Q: What does r²SCANh give for Sr5CaCu12Si6Se24 (C2)?
A: The volume per atom is 23 A^3/atom.

Q: What does r²SCAN give for Ni2IrPt2 (I4mm, No. 107)?
A: The volume per atom is 13 A^3/atom.

Task: estimate the r²SCAN result for Fe4AsP3 (Pm).
Answer: volume per atom 12 A^3/atom

Q: What does r²SCAN give for Zr6Ge2Si (P-62m, No. 189)?
A: The volume per atom is 20 A^3/atom.

Q: What does r²SCAN give for Cu15Se8 (P21, No. 4)?
A: The volume per atom is 17 A^3/atom.

Task: estimate the r²SCAN result for Li3Mn3O8 (C2/c, No. 15).
Answer: volume per atom 9 A^3/atom

Task: estimate the HSEsol result for Li8HgSn11Br32 (C2/m, No. 12).
Answer: volume per atom 31 A^3/atom

Q: What does r²SCAN give for Li3La8CuNb4O24 (P-1, No. 2)?
A: The volume per atom is 13 A^3/atom.

Q: What does r²SCAN+U+rVV10 give for MnHAsO3 (P-31m)?
A: The volume per atom is 14 A^3/atom.

Q: What does r²SCAN give for La2BC (P42/m, No. 84)?
A: The volume per atom is 24 A^3/atom.

Q: What does r²SCAN give for RbAsN2 (I-42d, No. 122)?
A: The volume per atom is 15 A^3/atom.

Task: estimate the r²SCAN result for MgSi(BO3)2 (R-3, No. 148).
Answer: volume per atom 8 A^3/atom

Q: What does r²SCAN give for B8 BaO?
A: The volume per atom is 21 A^3/atom.

Task: estimate the r²SCAN+rVV10 result for TaTe2 (P-62c, No. 190).
Answer: volume per atom 29 A^3/atom
When TaTe2 (C2/m) is measured, the volume is 26.32 Å³/atom (diffraction).

Q: What does r²SCAN give for SrNb2Se4 (Pbcm, No. 57)?
A: The volume per atom is 24 A^3/atom.

Task: estimate the r²SCAN result for Mg2HfTiN4 (I-4m2, No. 119).
Answer: volume per atom 10 A^3/atom

Q: What does r²SCAN give for Ac4Al3CrO12 (Im-3m)?
A: The volume per atom is 12 A^3/atom.

Task: estimate the r²SCAN result for Hg2AuAlS4 (I-42m).
Answer: volume per atom 23 A^3/atom

Task: estimate the r²SCAN result for Ca4Nb2O9 (P-3c1, No. 165) (ISPIN = 1).
Answer: volume per atom 13 A^3/atom

Task: estimate the r²SCAN result for Li31Zr16N31 (Cm, No. 8).
Answer: volume per atom 10 A^3/atom

Q: What does r²SCAN+rVV10 give for Ag2SiTeO6 (R3)?
A: The volume per atom is 12 A^3/atom.

Task: estimate the r²SCAN+rVV10 result for Pb2Bi23MnThTeSe18S3 (P1, No. 1).
Answer: volume per atom 30 A^3/atom

Task: estimate the r²SCAN result for Cs5Mo4AsO16 (P1, No. 1).
Answer: volume per atom 22 A^3/atom

Q: What does r²SCAN give for ReCoAu2Al3 (Cmcm)?
A: The volume per atom is 14 A^3/atom.

Task: estimate the r²SCAN result for Ti3Au3C2 (R-3m).
Answer: volume per atom 14 A^3/atom

Q: What does r²SCAN give for CaFe2AsN (Cmcm, No. 63)?
A: The volume per atom is 14 A^3/atom.

Task: estimate the r²SCAN result for WNi6In (P-3m1, No. 164).
Answer: volume per atom 12 A^3/atom

Q: What does r²SCAN+rVV10 give for NbVO2F6 (Amm2, No. 38)?
A: The volume per atom is 12 A^3/atom.

Q: What does r²SCAN+rVV10 give for Y4Ag2Sb (I-42d, No. 122)?
A: The volume per atom is 27 A^3/atom.

Task: estimate the r²SCAN result for chalcopyrite LiGaTe2 (I-42d, No. 122).
Answer: volume per atom 30 A^3/atom

Q: What does r²SCAN give for LaEuNi4 (F-43m)?
A: The volume per atom is 16 A^3/atom.

Q: What does r²SCAN+U+rVV10 give for Cs2La2Ti3O10 (I4/mmm, No. 139)?
A: The volume per atom is 14 A^3/atom.